We ran GGA-PBE on a neutral interstitial O atom (O_i) in FeLiP in P4/nmm (simulation box of 24 atoms) (remark: doubtful: the average over energy may be far from the value at the Fermi level itself, and can even change the other way) and found that its density of states within about 0.4 eV of the Fermi energy is 0.437 states/eV per atom.
We ran r²SCAN on the (100) surface of rutile VO2 in P42/mnm (11.3 Å film) and found that its density of states within about 0.2 eV of the Fermi energy is 0.328 states/eV per atom, its near-EF spin polarization is 100 % and its maximum local spin moment is 1.061 μB.
As measured, GaTe0.5Se0.5 (alloy, monoclinic, C2/m) has a band gap of 1.8 eV (nanostructure, photoluminescence). When a Cl atom occupying a Se lattice site (Cl_Se) in Ga2TeSe in R3m (ε_biaxial = -0.5%, strain plane (0001) in the ordered-cell basis, doping level 1/7) is calculated with r2SCAN+D4, the calculated largest gap near EF is 0.928 eV and the calculated E_LUMO − E_HOMO is 0.000 eV.
We ran GGA-PBEsol on a neutral Zn vacancy (site 3 of 3) in HgZn3Se2Te2 in Pmm2 (32-atom cell, from the pure elements) and found that its formation energy is 2.37 eV.
When Hf3TiO8 in Immm is calculated with GGA-PBE, the E_mix (ref. TiO2 and HfO2, both P42/mnm) is 16.16 meV atom⁻¹.
We ran PBE+D3(BJ) on a Sb atom occupying a S lattice site (Sb_S) (next to 3 Hf) in Hf2NbS2Te4 in P3m1 (sublattice concentration 1/8) and found that its energy of substitution is 2.61 eV.
We ran PET-OMat-S (machine-learned potential) on the (010) surface of Nb2VSn in Ama2 (3.7 Å film) and found that its surface energy per unit area is 1.91 J/m².
When a two-dimensional structure of As2S3 in P-1 (2-layer stack) is calculated with r2SCAN+D3(BJ), the E_vac − E_CBM is 3.57 eV.
When a neutral Mo-on-Se antisite (site 1 of 7) in Nb2Mo2SSe7 in P3m1 (36-atom cell) is calculated with GFN1-xTB (tight binding) (remark: doubtful: it relaxed to a cell whose proportions differ from the given one's by over 8%), the density of states within about 0.4 eV of the Fermi energy is 0.650 states/eV per atom.
We ran WC on rock-salt TiN in Fm-3m and found that its density of states within about 0.4 eV of the Fermi energy is 0.412 states/eV per atom.
We ran HSE06@PBE on ZrSi4GeN8 in I-4 and found that its calculated electronic band gap is 3.62 eV.
When a Fe atom occupying a Mn lattice site (Fe_Mn) in MnK6O4 in P63mc (sublattice concentration 1/4) is calculated with GGA-PBEsol, the energy of substitution is 0.42 eV.